ordered Cd0.75Mg0.25Se (R-3m, rhombohedral) / DFT (PBEsol) (remark: doubtful) / electronic density of states near the Fermi level (within about 0.2 eV) 0.165 states/eV per atom
α-titanium(III) oxide / vdW-DF-C09 (remark: doubtful) / electronic density of states near the Fermi level (within about 0.2 eV) 0.400 states/eV per atom
Ti2InN MAX phase, uniaxial strain ∥ [11-20]: -1.5% / DFT (r2SCAN) / electronic density of states near the Fermi level (within about 0.2 eV) 0.499 states/eV per atom / energy relative to the unstrained structure 2.406 meV/atom / axial stress under uniaxial loading (tensile positive) -3.711 GPa
ordered TiGa0.5Al0.5 (Pmmm, orthorhombic), biaxially strained by +2% in the (001) plane / LAK / electronic density of states near the Fermi level (within about 0.2 eV) 0.707 states/eV per atom
Ba2FeNbO6 (barium iron niobate) (P4/mmm, tetragonal), at 7.5 GPa / DFT (PBEsol) / electronic density of states near the Fermi level (within about 0.2 eV) 0.269 states/eV per atom / DOS spin polarization near E_F -37.97 % / largest local spin magnetic moment μ_spin 2.676 Bohr magnetons
B2 ScAg (Pm-3m, cubic) / DFT (PBEsol) / electronic density of states near the Fermi level (within about 0.2 eV) 0.841 states/eV per atom / average electron speed at the Fermi level 4.430 10⁵ m/s / T_m 1548 K; vs measured: melting point = 1503 K
Ag1 Mo1 (Cmmm, orthorhombic), biaxially strained by -1% in the (100) plane / DFT (PBEsol) / electronic density of states near the Fermi level (within about 0.2 eV) 0.720 states/eV per atom / average electron speed at the Fermi level 5.469 10⁵ m/s
Ba2 O6 Ta1 Ti1 (P4/mmm, tetragonal), under uniaxial strain of +2.4% in the [001] direction, other dimensions fixed / DFT (PBE) / electronic density of states near the Fermi level (within about 0.2 eV) 0.250 states/eV per atom
Co2 Ge1 Ni2 Si3 (Pm, monoclinic) / DFT (PBE) / electronic density of states near the Fermi level (within about 0.2 eV) 0.341 states/eV per atom
TaAs (P-6m2) / SCAN / electronic density of states near the Fermi level (within about 0.2 eV) 0.139 states/eV per atom
Ag1 Cu1 S6 Ta2 (Cmmm, orthorhombic) / DFT (PBEsol) (remark: doubtful: the average over energy may be far from the value at the Fermi level itself, and can even change the other way) / electronic density of states near the Fermi level (within about 0.2 eV) 0.207 states/eV per atom
Al3 Ru3 Ti2 (P-4m2, tetragonal) / DFT (PBE) / electronic density of states near the Fermi level (within about 0.2 eV) 0.502 states/eV per atom
Cu1 O2 V1 (P63/mmc, hexagonal), at 3 GPa / PW91 / electronic density of states near the Fermi level (within about 0.2 eV) 0.647 states/eV per atom / DOS spin polarization near E_F 99.75 % / largest local spin magnetic moment μ_spin 1.788 Bohr magnetons
zinc blende tantalum carbide / DFT (PBEsol) / electronic density of states near the Fermi level (within about 0.2 eV) 0.363 states/eV per atom / average electron speed at the Fermi level 6.902 10⁵ m/s
C4 Ta2 Ti1 V1 (C2/m, monoclinic) / DFT (PBE) / electronic density of states near the Fermi level (within about 0.2 eV) 0.407 states/eV per atom
Pt3 Sn2 Zn3 (Pmm2, orthorhombic) / DFT (PBE) / electronic density of states near the Fermi level (within about 0.2 eV) 0.348 states/eV per atom